{"formula": "Cu10InSn", "sg": "C2/m, no. 12", "case": "under biaxial strain of -1.6% in the (010) plane", "xc": "r2SCAN", "remark": "without LO-TO splitting", "top zone-centre optical mode [1/cm]": 246}
{"formula": "Heusler Co2MnGa", "sg": "Fm-3m", "case": "+2% biaxial strain in the (111) plane", "xc": "r2SCAN", "remark": "without LO-TO splitting", "top zone-centre optical mode [1/cm]": 280, "measured": "Co2MnGa (Fm-3m): highest zone-centre phonon 260 cm⁻¹ (film, room-temperature infrared reflectance and transmittance)"}
{"formula": "NiTe", "sg": "R-3m", "xc": "LDA", "remark": "without LO-TO splitting", "top zone-centre optical mode [1/cm]": 255}
{"formula": "Ga7N2P5", "sg": "R3m, no. 160", "xc": "PBEsol", "remark": "without LO-TO splitting", "top zone-centre optical mode [1/cm]": 609}
{"formula": "TiCu2Ir", "sg": "Fm-3m", "xc": "HSE06", "remark": "without LO-TO splitting", "top zone-centre optical mode [1/cm]": 233}
{"formula": "NaHgSbS4", "sg": "I-4, no. 82", "xc": "MACE-MPA-0 (machine-learned potential)", "remark": "without LO-TO splitting", "top zone-centre optical mode [1/cm]": 364}
{"formula": "germania", "sg": "C2221, no. 20", "xc": "r2SCAN", "remark": "without LO-TO splitting", "top zone-centre optical mode [1/cm]": 1069, "measured": "GeO2 (rutile, P42/mnm): highest zone-centre phonon 870 cm⁻¹ (single crystal, nonpolarized backscattering Raman)"}
{"formula": "V2W3C2N3", "sg": "P-6m2, no. 187", "xc": "PBEsol", "remark": "without LO-TO splitting", "top zone-centre optical mode [1/cm]": 716}
{"formula": "Pb4CdSnS6", "sg": "P-3m1, no. 164", "xc": "PET-MAD-S 1.6 (machine-learned potential)", "remark": "without LO-TO splitting", "top zone-centre optical mode [1/cm]": 255}
{"formula": "Cr3Si-type Ti3Pt", "case": "under 4.5 GPa pressure", "xc": "rVV10", "remark": "without LO-TO splitting", "top zone-centre optical mode [1/cm]": 323}
{"formula": "AgNCO", "sg": "Cmcm, no. 63", "case": "under biaxial strain of +2% in the (100) plane, other dimensions fixed", "xc": "r²SCAN+D3(BJ)", "remark": "without LO-TO splitting", "top zone-centre optical mode [1/cm]": 2174}
{"formula": "MgZn2S3", "sg": "Cmc21, no. 36", "xc": "r2SCAN", "remark": "without LO-TO splitting", "top zone-centre optical mode [1/cm]": 384}
{"formula": "RhSn2", "sg": "Fm-3m, no. 225", "case": "under biaxial strain of -1% in the (001) plane", "xc": "HSE06", "remark": "without LO-TO splitting", "top zone-centre optical mode [1/cm]": 171}
{"formula": "Rh2Sn3Pb", "sg": "Fmm2, no. 42", "case": "under 6 GPa pressure", "xc": "PET-MAD-S 1.6 (machine-learned potential)", "remark": "without LO-TO splitting", "top zone-centre optical mode [1/cm]": 220}
{"formula": "Ir2TiAl4", "sg": "R-3m, no. 166", "case": "at the lattice parameters of Ir2CuAl4", "xc": "r2SCAN", "remark": "without LO-TO splitting", "top zone-centre optical mode [1/cm]": 422}
{"formula": "LaIr3Cu2", "sg": "P6/mmm", "xc": "MACE-MPA-0 (machine-learned potential)", "remark": "without LO-TO splitting", "top zone-centre optical mode [1/cm]": 219}
{"formula": "Cd2SnTe2Se2", "sg": "P2", "case": "at 6 GPa", "xc": "r2SCAN", "remark": "without LO-TO splitting", "top zone-centre optical mode [1/cm]": 228}
{"formula": "silicon disulfide", "sg": "P21/c, no. 14", "xc": "r²SCAN+D3(BJ)", "remark": "without LO-TO splitting", "top zone-centre optical mode [1/cm]": 606, "measured": "SiS2 (bulk chain structure of edge-sharing tetrahedra, Ibam): highest zone-centre phonon 630 cm⁻¹ (Raman)"}
{"formula": "NaRb2TlI6", "sg": "R-3, no. 148", "xc": "PBEsol", "remark": "without LO-TO splitting", "top zone-centre optical mode [1/cm]": 143}
{"formula": "HfZrV10", "sg": "C2/m", "case": "+0.8% biaxial strain in the (001) plane", "xc": "PBEsol", "remark": "without LO-TO splitting", "top zone-centre optical mode [1/cm]": 267}
{"formula": "3R-NbSe2", "sg": "R3m", "case": "-0.5% uniaxial strain along [11-20]", "xc": "GFN1-xTB (tight binding)", "remark": "doubtful: it relaxed to a cell whose proportions differ from the given one's by over 8%; without LO-TO splitting", "top zone-centre optical mode [1/cm]": 269}
{"formula": "CdZn7Se2Te6", "sg": "Pmm2, no. 25", "xc": "r2SCAN", "remark": "without LO-TO splitting", "top zone-centre optical mode [1/cm]": 205}
{"formula": "Y2In3Ga3As8", "sg": "P3m1, no. 156", "xc": "PBEsol", "remark": "without LO-TO splitting", "top zone-centre optical mode [1/cm]": 259}
{"formula": "SnFBr", "sg": "C2/m, no. 12", "case": "under 6 GPa pressure", "xc": "r²SCAN+rVV10", "remark": "without LO-TO splitting", "top zone-centre optical mode [1/cm]": 282}